Simulation summary

Formula; Space group; System; Theory; Remark; Result; experiment
SiO₂; #4; -; r2SCAN+rVV10; -; formation energy -3.02 eV atom⁻¹; SiO2 (phase not stated): formation enthalpy = -910.9 kJ/mol (298.15 K, solid)
KAuCl₃; #87; -; an independent-particle absorption spectrum (r2SCAN+rVV10, shifted to HSE06's gap); on HSE06's gap; "birefringence at 589 nm 0.804; n at 589 nm 1.25"; -
KLa2PaO6; P-3m1; pH: 7; a Pourbaix diagram (r2SCAN, with tabulated energies of ions and oxides); -; "ΔG_pbx (pH 7, 1.23 V) 0.31 eV atom⁻¹; mole fraction of constituent elements other than O and H leached or evolved as gas at 1.23 V, pH 7 50 %; volume ratio of oxygen-containing solid products to the parent phase at pH 7 and 1.23 V 0.5"; -
GaAsH2Cl2; Imm2; -; the Bethe-Salpeter equation (on r2SCAN's bands); -; "BSE binding energy of the lowest singlet exciton 0.888 eV; first bright exciton energy above S_1 0.000 meV; total oscillator strength of the first bright excitonic transition 5.43 per nm³; polarization-maximized oscillator strength of the lowest bright excitonic transition 16.3 per nm³; ΔE_ST 204.2 meV"; -
NdPdTl; P-62m; -; r2SCAN; 4f moments left out; net spin moment 0.00 μ_B/atom; -
In3AsSe3; Pmm2; -; r2SCAN+rVV10; -; formation energy -0.56 eV atom⁻¹; -
LiCd₂SbTe; #160; -; r2SCAN; -; formation energy -0.44 eV atom⁻¹; -
Rh₆Cu₃Al₄₆; #79; -; r2SCAN; -; V/N 16.2 Å^3/atom; -
RbY₂F₇; #65; -; r2SCAN; -; net spin moment 0.00 μ_B/atom; -
Li₆AuZn; #225; -; PBEsol; -; "mean linear thermal expansion coefficient at 300 K (full QHA, PBEsol) 46.1 ×10⁻⁶ K⁻¹; magnitude ratio of negative to positive mode contributions to the CTE at 300 K (PBEsol) 0.0 %"; -
CsCuO₂; #71; -; DD-r2SCANH with spin-orbit coupling; -; calculated E_gap 4.14 eV; -
MoPoO4(SO4); P3m1; -; r2SCAN; -; net spin moment 0.00 μ_B/atom; -
RbBrF6; R-3m; -; HSE06; -; calculated E_gap 5.16 eV; -
PtInAl; #64; -; r2SCAN, from the optical spectrum; -; free-carrier plasma energy 6.82 eV; -
SiAsH; #11; -; a calculation of effective masses (r2SCAN on HSE06+D3's structure, without spin-orbit coupling); -; "average effective mass of holes 0.44 m_0; conduction-band density of states effective mass 0.89 m_0; electron effective mass in the lightest direction 0.14 m_0; heaviest principal electron mass 10.51 m_0; interband spacing to the next-higher band at the electron band edge 0.62 eV; DOS effective mass m_d* for holes 1.21 m_0"; -
TlBaLaF₆; #174; -; HSE06; -; calculated minimum direct band gap 5.11 eV; -
Co2NiBe2B; Cmcm; -; r2SCAN; -; "volumetric mass density 7.04 g/cm³; density of states at the Fermi level 0.26 per eV per atom"; -
Li₇TaO₆; #146; -; HSE06; -; calculated E_gap 6.13 eV; -
LiZrPt₂; #225; -; r2SCAN; -; transport spin polarization (negative if minority spins dominate) 0.0 %; -
ZnSb₂; #33; -; r2SCAN+rVV10; without LO-TO splitting; maximum zone-center phonon frequency (no LO-TO splitting) 216 cm^-1; -
LiSi₂BO₆; #4; -; r2SCAN; -; net spin moment 0.00 μ_B/atom; -
HgVO3; P-1; -; r2SCAN+D4; -; static ε_r 15.2; -
RbNbO₂; #194; -; HSE06; -; static ε_r 11.8; -
NaCa₂Sn₂Bi; #123; -; r2SCAN; -; V/N 28.4 Å^3/atom; -